First-principles data

Task: estimate the r2SCAN result for Cu3Au2Al (Cmmm).
Answer: calculated SOC-corrected band gap 0.00 eV

Q: What does HSE06 give for SnTe2 (P21/m)?
A: The calculated SOC-corrected band gap is 0.00 eV.

Q: What does HSE06 give for AgCoTe<sub>4</sub> (C2/m, monoclinic)?
A: The calculated SOC-corrected band gap is 0.00 eV.

Task: estimate the r²SCAN+rVV10 result for Ca<sub>3</sub>Sb<sub>3</sub>Sr (P2<sub>1</sub>3, cubic).
Answer: calculated SOC-corrected band gap 0.00 eV

Q: What does HSE06 give for As<sub>2</sub>IrLaPd (P4/nmm, tetragonal)?
A: The calculated SOC-corrected band gap is 0.00 eV.

Q: What does r2SCAN give for AlC<sub>2</sub>SbZr<sub>4</sub> (P-6m2, hexagonal)?
A: The calculated SOC-corrected band gap is 0.00 eV.

Task: estimate the r2SCAN result for AuCoY<sub>2</sub> (Amm2, orthorhombic).
Answer: calculated SOC-corrected band gap 0.00 eV

Task: estimate the r2SCAN result for Hf2RuCu (P4/mmm).
Answer: calculated SOC-corrected band gap 0.00 eV

Task: estimate the r2SCAN result for PdPt<sub>2</sub>Rh<sub>6</sub> (P4<sub>2</sub>/mnm, tetragonal).
Answer: calculated SOC-corrected band gap 0.00 eV

In the lab, PbSnO3 (Fd-3m) shows a band gap of 2.8 eV (powder, UV-vis diffuse reflectance).
Task: estimate the HSE06 result for pyrochlore lead metastannate.
Answer: calculated SOC-corrected band gap 0.00 eV

Task: estimate the HSE06 result for Ba2SnBr (C2/m).
Answer: calculated SOC-corrected band gap 0.00 eV

Task: estimate the HSE06 result for AuSbAs2 (C2/m).
Answer: calculated SOC-corrected band gap 0.00 eV

Task: estimate the r2SCAN result for AsCa<sub>2</sub>Pt<sub>2</sub> (Immm, orthorhombic).
Answer: calculated SOC-corrected band gap 0.00 eV

Q: What does r2SCAN give for ScMgPtAg (F-43m)?
A: The calculated SOC-corrected band gap is 0.00 eV.

Task: estimate the r2SCAN result for SrLaPt8B2 (P6/mmm).
Answer: calculated SOC-corrected band gap 0.00 eV

Q: What does r2SCAN give for Mn2Pt3Cu (Pmmm)?
A: The calculated SOC-corrected band gap is 0.00 eV.

Task: estimate the HSE06 result for Bi<sub>3</sub>Cs<sub>4</sub>Tl (Pmm2, orthorhombic).
Answer: calculated SOC-corrected band gap 0.00 eV

Q: What does r2SCAN give for La2YPt2AgIn3 (Amm2)?
A: The calculated SOC-corrected band gap is 0.00 eV.

Q: What does r2SCAN give for Ba<sub>3</sub>Pd<sub>4</sub>Sn<sub>2</sub> (C2/m, monoclinic)?
A: The calculated SOC-corrected band gap is 0.00 eV.

Q: What does HSE06 give for MgMo<sub>6</sub>Te<sub>6</sub> (C2/m, monoclinic)?
A: The calculated SOC-corrected band gap is 0.00 eV.

Q: What does r2SCAN give for SrRhPtGe2 (I-4m2)?
A: The calculated SOC-corrected band gap is 0.00 eV.

Task: estimate the r2SCAN result for Ti5Ta2Nb2 (P-1).
Answer: calculated SOC-corrected band gap 0.00 eV

Task: estimate the HSE06 result for AuSbTe<sub>4</sub> (C2/m, monoclinic).
Answer: calculated SOC-corrected band gap 0.00 eV

Q: What does HSE06 give for Ba6AuP2N (P21/c)?
A: The calculated SOC-corrected band gap is 0.08 eV.

Task: estimate the r2SCAN result for B<sub>2</sub>Ir<sub>5</sub>MnSc<sub>2</sub> (P4/mbm, tetragonal).
Answer: calculated SOC-corrected band gap 0.00 eV

Q: What does r²SCAN+rVV10 give for Cu<sub>2</sub>InSTe<sub>2</sub> (Cc, monoclinic)?
A: The calculated SOC-corrected band gap is 0.00 eV.

Q: What does r2SCAN give for GaRu<sub>5</sub>Ta<sub>4</sub> (P4/mmm, tetragonal)?
A: The calculated SOC-corrected band gap is 0.00 eV.

Task: estimate the HSE06 result for RbSe<sub>4</sub>Te<sub>2</sub>Tl (I-42m, tetragonal).
Answer: calculated SOC-corrected band gap 0.00 eV

Task: estimate the HSE06 result for Pt2GaSe3 (P-3m1).
Answer: calculated SOC-corrected band gap 0.00 eV

Task: estimate the HSE06 result for Cs<sub>2</sub>SSb<sub>2</sub>Sc<sub>2</sub> (I4/mmm, tetragonal).
Answer: calculated SOC-corrected band gap 0.00 eV

Task: estimate the r2SCAN result for GaIr<sub>4</sub>Sn<sub>3</sub>Y<sub>2</sub> (P-4m2, tetragonal).
Answer: calculated SOC-corrected band gap 0.00 eV

Q: What does r2SCAN give for Au<sub>2</sub>Ca<sub>3</sub>Sr<sub>2</sub> (C2/m, monoclinic)?
A: The calculated SOC-corrected band gap is 0.00 eV.